demicheleite-(I) (BiSI) (Pnma) | MACE-MPA-0 (machine-learned potential) | enthalpy of formation: -0.5 eV atom⁻¹; vs measured: formation enthalpy = -121.7 kJ/mol, or -0.4204 eV/atom (powder, 298 K, EMF of concentration cells)
VCl3 (R-3), sheet, 1 layer | PBE+D3(BJ) | enthalpy of formation: -1.3 eV atom⁻¹
ordered Sc0.5In0.5N (R-3m) | DFT (PBEsol) | enthalpy of formation: -0.9 eV atom⁻¹
BeSnAs2 (R3m) | PET-MAD-S 1.6 (machine-learned potential) | enthalpy of formation: -0.2 eV atom⁻¹